First-principles data

Q: What does HISS give for Nb2GaC MAX phase (P63/mmc)?
A: The calculated bandgap energy is 0.00 eV.

Q: What does AM05 give for Bi2O2Se (I4/mmm) (uniaxial [100] strain of +1%)?
A: The calculated E_g (direct) is 1.326 eV.

Task: estimate the PBEsol result for CdHgZn2S4 (Cm) (at 2 GPa) (remark: without LO-TO splitting).
Answer: highest Γ-point phonon frequency 330 cm-1

Task: estimate the BEEF-vdW result for PtAg3 (P4/mmm).
Answer: electronic density of states near the Fermi level (within about 0.2 eV) 0.370 states/eV per atom and mean Fermi velocity ⟨v_F⟩ 8.353 10⁵ m/s

Q: What does r²SCAN give for Ru2CuPtO8 (Immm) (-1.5% biaxial strain in the (100) plane, other dimensions held)?
A: The ⟨d_NN⟩ is 1.897 Å, the min. O–1NN distance is 1.853 Å and the longest O–X distance (X = first-shell neighbor) is 2.004 Å.

In the lab, unstrained AgGaTe2 (I-42d) shows a band gap of 1.32 eV.
Task: estimate the AM05 result for AgGaTe2 (I-42d) (uniaxial [110] strain of -2.25%).
Answer: calculated E_g (direct) 0.352 eV

Q: What does HSE06 give for NiPtAl2 (P4/mmm)?
A: The calculated bandgap energy is 0.00 eV.

Task: estimate the PBEsol result for Ti2WAl (Fm-3m).
Answer: resistivity ρ at 300 K 37.2 μΩ·cm

Q: What does HSE06 give for TaMn4Os (F-43m)?
A: The atomic volume is 12.0 Å^3/atom.

Task: estimate the r2SCAN+rVV10 result for CuF (I4/mmm) (remark: without LO-TO splitting).
Answer: highest Γ-point phonon frequency 255 cm-1

Task: estimate the HSE06 result for Ti3W2 (R-3m).
Answer: lowest optical phonon frequency at Γ (imaginary shown as negative) 117.3 cm-1

Q: What does MACE-MPA-0+D3(BJ) (machine-learned potential) give for gray Se (+1.5% strain along [1-100], no Poisson relaxation)?
A: The strain energy is 0.504 meV/atom and the uniaxial stress σ (positive in tension) is 0.365 GPa.